First-principles data

Compound  Symmetry  Theory  Result  observed
Ti₃InB₄ (titanium indium boride)  Pmmm  PBEsol  Debye temperature derived from elastic moduli 743.3 K  -
SrHfF₆ (strontium hafnium fluoride)  R3̄m  PBEsol  volume per atom 14.0 Å3/atom  SrHfF6 (P21/c): volume = 15.94 Å³/atom (293 K, diffraction)